Calculated properties

| Crystal | Symmetry | System | Functional | Remark | Theoretical min. direct gap [eV] | experiment |
|---|---|---|---|---|---|---|
| ZrGeTe4 | Cmc2_1 | - | r2SCAN+D4 | - | 0.62 | - |
| β-uranium(VI) oxide | - | - | r2SCANh | - | 2.75 | band gap 2.17 eV (experimental value quoted from Idriss) |
| holmium nitride | Fm-3m | - | HSE06+D3 | 4f levels left out | 1.25 | HoN (Fm-3m): smallest direct gap 1.48 eV (film, optical spectroscopy) |
| blythite (Mn5Si3O12) | - | - | r2SCANh | - | 2.09 | - |
| RbTbSe2 | R-3m | - | HSE | 4f levels left out | 3.57 | - |
| Ba2B6O9(OH)4 | P2_1 | r2SCAN-optimized structure | PBE0 | - | 7.99 | - |
| rocksalt sodium fluoride | - | r2SCAN-optimized structure | B3LYP | - | 8.85 | band gap 11.5 eV |
| orthorhombic barium orthosilicate | - | - | HSE | - | 6.42 | - |
| In2BP3O12 | P63/m | - | r2SCAN+rVV10 | - | 4.87 | - |
| GdFeO3-type barium zirconium sulfide | - | - | HSE | - | 1.79 | band gap 1.92 eV (single crystal, 295 K, band-to-band photoluminescence) |
| LiGaO2 | Pna21 | on the r2SCAN structure | PBE0 | - | 5.81 | band gap 5.6 eV (powder, optical band gap) |
| chalcopyrite cadmium silicon arsenide | - | - | GGA-PBE | - | 0.42 | band gap 1.6 eV |
| Pb4V2O4(Se2O5)(SeO3)4 | Fdd2 | - | GGA-PBE | - | 2.37 | - |
| ZnS2 | Pa-3 | on the r2SCAN structure | PBE0 | - | 3.58 | - |
| nickel(II) sulfate | Cmcm | - | HSEsol | - | 5.15 | - |
| Tl2Cu2SnS4 | Ibam | - | B3LYP | - | 2.16 | - |
| Ba2GdInSe5 | Cmc2_1 | geometry from r2SCAN plus rVV10 nonlocal correlation | LAK | - | 1.91 | band gap 2.24 eV (diffuse reflectance) |
| zincblende zinc sulphide | F-43m | - | HSE06+D3 | - | 3.46 | band gap 3.7 eV (zinc blende) |
| HgSb4S8 | C2/c | on the r2SCAN+rVV10 structure | HSE06 with spin-orbit coupling | - | 1.81 | - |
| cubic vacancy-ordered double perovskite rubidium hexaiodotellurate | - | - | vdW-DF2 | - | 1.28 | - |
| trirutile magnesium tantalate | - | - | GGA-PBEsol | - | 2.98 | optical gap 4.28 eV (at an unstated temperature, from the absorption edge in transmission, on a single crystal) |
| MnV2O4 | Fd-3m | - | r2SCANh | - | 1.89 | - |
| pyrite-type osmium disulfide | - | r2SCAN-optimized structure | DD-RSH-CAM | - | 1.13 | - |
| BaNd2ZnO5 | I4/mcm | - | r2SCAN+rVV10 | 4f levels left out | 3.69 | - |